Calculated properties

lanthanum copper oxysulfide (LaCuOS) [P4/nmm], (100) slab, thickness t = 8.0 Å
functional: PBE
calculated lowest direct bandgap: 1.813 eV
measured: bulk LaCuOS (tetragonal, P4/nmm): band gap = 3.14 eV (direct)

(0001) A-type scandium(III) oxide surface, thickness t = 16.7 Å
functional: PBEsol
calculated lowest direct bandgap: 4.018 eV
measured: bulk Sc2O3 (Ia-3): band gap = 5.7 eV

(110) B3 aluminium arsenide surface, thickness t = 12.2 Å
functional: LAK
calculated lowest direct bandgap: 2.156 eV
measured: bulk AlAs (zincblende, F-43m): smallest direct gap = 3.02 eV (300 K, earlier measurement quoted from literature)

Sn<sub>4</sub>SSe<sub>2</sub>Te [Pm], sheet, 1 ML
functional: HSE06@PBE
calculated lowest direct bandgap: 1.022 eV

(010) In<sub>2</sub>GaP<sub>3</sub> surface [Imm2], thickness t = 6.1 Å
functional: WC
calculated lowest direct bandgap: 1.015 eV

(11-20) CaCuP surface [P6<sub>3</sub>/mmc], thickness t = 6.0 Å
functional: r²SCAN
calculated lowest direct bandgap: 0.792 eV

GaIn3As4 [R3m], (11-20) surface, 10.8 Å film
functional: HSE06+D3(BJ)-ATM
calculated lowest direct bandgap: 1.220 eV
measured: bulk In0.75Ga0.25As (alloy, F-43m): band gap = 0.57 eV (12 K, band-to-band photoluminescence peak)

LiNbO3-type zinc tin trioxide
functional: PBE
calculated lowest direct bandgap: 1.101 eV
measured: band gap = 3.4 eV